Computed values

[MACE-MPA-0 (machine-learned potential)] cubic perovskite strontium tin oxide, at 2.5 GPa: atomic volume = 13.6 Å^3/atom [experimental value: SrSnO3 (Pnma) at ambient pressure: volume = 13.13 Å³/atom (diffraction)]
[SevenNet-l3i5 (machine-learned potential)] Mg3CdCo2Te6 (Pm): G_VRH = 8.58 GPa, VRH Young's modulus = 23.71 GPa, isotropic Poisson ratio (VRH) = 0.382, isotropic aggregate V_P = 3.047 km/s, transverse sound velocity v_t of the polycrystalline aggregate = 1.331 km/s, Θ_D (elastic) = 143.2 K
[PBEsol] Pb3ZrTi2O9 (Pm), +1.6% [001] uniaxial strain, lateral dimensions fixed: strain energy E_s = 2.116 meV/atom, uniaxial stress (+ tensile, − compressive) = 3.056 GPa
[GFN1-xTB (tight binding)] WMoS2Se2 (P-6m2), +0.5% uniaxial deformation along [1-100] (remark: doubtful: it relaxed to a cell whose proportions differ from the given one's by over 8%): calculated direct band gap = 0.501 eV [experimental value: WMoS2Se2 (alloy, P63/mmc): optical gap = 1.74 eV (nanostructure, UV-Vis absorbance)]
[r2SCAN] rock salt hafnium(III) nitride: atomic volume = 11.6 Å^3/atom [experimental value: volume = 11.53 Å³/atom (diffraction)]
[GFN1-xTB (tight binding)] Ge2SiC (P3m1): electronic DOS in a window of about ±0.2 eV centered on the Fermi energy = 0.455 states/eV per atom, ⟨v_F⟩ = 5.206 10⁵ m/s
[vdW-DF-cx] Sc2GeSiO7 (Cm): atomic volume = 12.0 Å^3/atom
[BLYP] MnZn3 (Pm-3m) (remark: not the ground state; without LO-TO splitting): highest phonon wavenumber at q = 0 (without LO–TO splitting) = 267 cm^-1
[MEAM (force field)] B11 ZrAg (P4/nmm): G_VRH = 28.94 GPa, VRH Young's modulus = 79.39 GPa, elastic stiffness coefficient c11 = 112.3 GPa, elastic stiffness coefficient c12 = 103.3 GPa, elastic stiffness coefficient c13 = 87.69 GPa, elastic stiffness coefficient c33 = 147.7 GPa
[PBE] Nb4Pd3P8 (P-4m2): atomic volume = 15.4 Å^3/atom
[PBEsol] Mg3HgF8 (Pmmm): atomic volume = 12.6 Å^3/atom
[LDA] cubic strontium titanium trioxide: m_e* = 0.52 mₑ [experimental value: electron mass = 1.8 mₑ (roughly, a density-of-states mass, at light doping, below 9 K, from the electronic specific heat, on Nb-doped single crystals)]
[LDA] Rb2CdHfSe4 (P-6m2) (remark: doubtful: it includes the strain energy of another functional's geometry): ΔE_f = -0.72 eV atom⁻¹
[r2SCAN] NaNb4O5F (P4/mmm), (001)-plane biaxial strain: -2%: electronic DOS in a window of about ±0.4 eV centered on the Fermi energy = 0.205 states/eV per atom, strain energy E_s = 18.10 meV/atom, average in-plane normal stress (+ tensile, − compressive) = -11.39 GPa
[HSE03] HfZr2TiO8 (Pm): calculated direct band gap = 4.885 eV
[PBEsol] HfNbSi4 (Amm2): atomic volume = 15.3 Å^3/atom
[rev-vdW-DF2] SrSnS3 (R3m), at 6 GPa: length of lattice vector a = 3.937 angstrom, length of lattice vector c = 24.61 angstrom, ρ_calc = 4.562 g/cm^3, average nearest-neighbor distance = 2.699 angstrom, distance from strontium to the closest atom in its first coordination shell = 2.768 angstrom, longest Sr–neighbour distance in the first coordination sphere = 2.985 angstrom
[PET-MAD-S 1.6 (machine-learned potential)] Ag2CuAl2 (Immm), (001)-plane biaxial strain: +1%: strain energy E_s = 1.365 meV/atom, average in-plane normal stress (+ tensile, − compressive) = 1.425 GPa
[Stillinger-Weber (force field)] W2TeSe3, nanosheet (remark: without LO-TO splitting): highest phonon wavenumber at q = 0 (without LO–TO splitting) = 353 cm^-1
[LDA] WMo3S8 (Imm2) (remark: doubtful: it includes the strain energy of another functional's geometry): ΔE_f = -1.25 eV atom⁻¹
[LDA] LuIn3 (Pm-3m) (remark: doubtful): ⟨v_F⟩ = 7.145 10⁵ m/s
[PBEsol] In2GaAlO6 (R3) (remark: without LO-TO splitting): highest phonon wavenumber at q = 0 (without LO–TO splitting) = 650 cm^-1
[PBE] Sc2FeAlO6 (Fm-3m): ΔE_f = -2.34 eV atom⁻¹
[PBEsol] Cu2AsBr (P3m1), +3% uniaxial deformation along [11-20]: mean transverse strain ε_trans = -1.221 %
[SCAN] WMoSiN (R3m), at 1.5 GPa: electronic DOS in a window of about ±0.2 eV centered on the Fermi energy = 0.522 states/eV per atom, ⟨v_F⟩ = 4.006 10⁵ m/s
[PET-OMat-S+D3(BJ) (machine-learned potential)] Zn2SSe (P-4m2), (110)-plane biaxial strain: +0.8%: strain energy E_s = 0.644 meV/atom, average in-plane normal stress (+ tensile, − compressive) = 0.627 GPa
[PET-MAD-S 1.6 (machine-learned potential)] WRuO4 (Cmmm), (001)-plane biaxial strain: -1.2%: atomic volume = 10.8 Å^3/atom
[r2SCAN+D3(BJ)-ATM] Janus SnSSe (P3m1): ΔE_f = -0.50 eV atom⁻¹
[LDA] As2Se3 (diarsenic triselenide), nanosheet, -1.6% uniaxial strain along the shortest lattice vector: EA = 4.08 eV
[PBEsol] Li3Zn2 (R-3m): electronic DOS in a window of about ±0.2 eV centered on the Fermi energy = 0.338 states/eV per atom
[MACE-MPA-0 (machine-learned potential)] Bi2ZrWO8 (C2), (010)-plane biaxial strain: -2.4%: strain energy E_s = 12.48 meV/atom, average in-plane normal stress (+ tensile, − compressive) = -6.061 GPa
[PBEsol] Ti2AlS4 (Fd-3m), at 9 GPa: atomic volume = 16.6 Å^3/atom